Calculated properties

Formula; Space group; System; Theory; Remark; Result; observed
monoclinic ReSnTe4; C2/m; -; DFT (r2SCAN); -; "N(E) within ~0.2 eV of EF 0.488 states/eV per atom; spin polarization around the Fermi energy 12.01 %; largest local magnetic moment (spin contribution) 1.405 μB"; -
orthorhombic NiSi2; Pnnm; -; N12; -; N(E) within ~0.4 eV of EF 0.294 states/eV per atom; -
cubic GaGeV6; Pm-3; at 6 GPa; AM05; -; net spin moment 0.00 μ_B/atom; -
33R-SiC; R3m; +2.4% biaxial strain in the (10-10) plane, other dimensions held; hybrid DFT (HSE06); -; calculated minimum vertical band gap 4.093 eV; unstrained SiC (3C, F-43m): smallest direct gap 6.0 eV (298 K)
triclinic C20H20S2; P-1; -; r2SCAN0; -; calculated minimum vertical band gap 4.315 eV; -
RuFeP4; P2/m; -1% biaxial strain in the (001) plane; DFT (LDA); doubtful: the gap is so narrow that the bands may be inverted; reciprocal of the direction-averaged inverse hole effective mass 0.372 m₀; -
monoclinic Nb4Ti; C2/m; -; DFT (PBEsol); -; cell volume per atom 17.3 A^3/atom; -
B1 InN; -; -1.6% (001) biaxial strain; DFT (PBEsol); -; cell volume per atom 12.3 A^3/atom; unstrained InN (P63mc): volume 15.39 Å³/atom (diffraction)
trigonal Mn4NbW; P-3m1; +3% (0001) biaxial strain; hybrid DFT (HSE06); -; "strain energy 32.43 meV per atom; average of the two in-plane principal stresses (tension taken as positive) 13.23 GPa"; -
hexagonal B2CeCu3; P6/mmm; -; DFT (PBEsol); -; cell volume per atom 11.9 A^3/atom; -
Cs4Mg2Cd2Sb3As; Fmm2; at 1.5 GPa; GLLB-SC; -; calculated minimum vertical band gap 1.080 eV; -
Mg2AsN3; Cmc21; -; HLE17; -; "strong-absorption onset (α = 10 μm⁻¹) 4.379 eV; reflectance R at λ = 589 nm 13.16 %; n at 589 nm 2.139; extinction coefficient k at 589 nm 0.000; n at 193 nm 2.633; extinction coefficient k at 193 nm 0.679"; -